Simulation summary

Compound	Symmetry	lab value	Method	Result
As1 F2 O1 Sb1 Sr2 Ti2	#107	-	DFT (r2SCAN)	V<sub>zz</sub>(Ti) 6.17 ×10²¹ V/m²; Ti quadrupolar asymmetry parameter η<sub>Q</sub> 0.09; abs(C<sub>Q</sub>) for Ti 36.8 MHz; highest-frequency Ti NQR line 7.88 MHz; V<sub>zz</sub>(Sb) -9.72 ×10²¹ V/m²; Sb quadrupolar asymmetry parameter η<sub>Q</sub> 0.01
cubic FeGe	-	-	DFT (r2SCAN)	3d-projected local density of states at the Fermi level per eV per iron atom 0.48; 4s-projected local density of states at the Fermi level per eV per germanium atom 0.016; 4p-projected local density of states at the Fermi level per eV per germanium atom 0.084
Ca1 Cu1 O7 P2	#2	-	hybrid DFT (HSE06)	theoretical band gap 4.25 eV
LaCmS<sub>3</sub>	#62	-	DFT (r2SCAN)	formation energy from the elements -2.40 eV atom⁻¹
Ge1 S1	#87	Ge1 S1 (Pnma): refractive index 3.267 (at 589 nm), electronic permittivity 14.8 (along c)	r2SCAN+rVV10 shifted to the HSE06 gap	refractive index n (λ → ∞) 2.84; optical permittivity ε<sub>opt</sub> 8.08; refractive index at 589 nm 3.25; optical birefringence (λ → ∞) 0.163; 589 nm birefringence 0.358; direct absorption edge (α = 1 μm⁻¹) 2.27 eV
Sc4Rh5Zn	P4/mmm	-	DFT (r2SCAN)	resistivity × MFP, worst axis 21.6 ×10⁻¹⁶ Ω m²
RbPaO2S	P4mm	-	DFT (r2SCAN)	valence-band separation E<sub>v1</sub> − E<sub>v2</sub> 0.00 eV
Ba<sub>5</sub>LaTe<sub>6</sub> (barium lanthanum telluride)	#12	-	r2SCAN+rVV10	C<sub>11</sub> 62.2 GPa; C<sub>12</sub> 18.7 GPa; C<sub>13</sub> 28.1 GPa; C<sub>22</sub> 62.5 GPa; C<sub>23</sub> 28.1 GPa; C<sub>33</sub> 52.6 GPa
intermetallic Li<sub>5</sub>Ca<sub>7</sub>Sn<sub>11</sub>	#63	-	DFT (r2SCAN)	3d-projected local density of states at the Fermi level per eV per calcium atom 0.21; 5s-projected local density of states at the Fermi level per eV per tin atom 0.018; 5p-projected local density of states at the Fermi level per eV per tin atom 0.42
intermetallic ScAgIn	#187	-	DFT (r2SCAN)	3d-projected local density of states at the Fermi level per eV per scandium atom 1.13; 4d-projected local density of states at the Fermi level per eV per silver atom 0.056; 5s-projected local density of states at the Fermi level per eV per indium atom 0.022; 5p-projected local density of states at the Fermi level per eV per indium atom 0.33
Ge3 Pt4 Sb1 Y2	#115	-	DFT (r2SCAN)	atomic volume 19.2 Å^3/atom
AuF<sub>3</sub> (gold fluoride)	#178	-	r2SCAN+rVV10	shortest Au–F distance 1.90 Å
As2 Mn1 O8 Zr1	#119	-	r2SCAN+U	average electron effective mass 0.51 m0
C12H32O22Yb2	P-1	-	r2SCAN+rVV10 shifted to the HSE06 gap	refractive index n (λ → ∞) 1.51; optical permittivity ε<sub>opt</sub> 2.29; refractive index at 589 nm 1.52; optical birefringence (λ → ∞) 0.032; 589 nm birefringence 0.033; Abbe number (ν<sub>d</sub>) 90
Ba3 Ge1 P4	#62	-	r2SCAN+rVV10	effective mass of electrons along the crystallographic b axis 0.25 m0; conduction-band effective mass along a 2.0 m0; m<sub>e</sub>* along c 2.6 m0
CaFe2(HPO4)(PO4)2	P21/c	-	hybrid DFT (HSE06)	magnitude of the largest Fe magnetic moment within atomic spheres 4.07 μ_B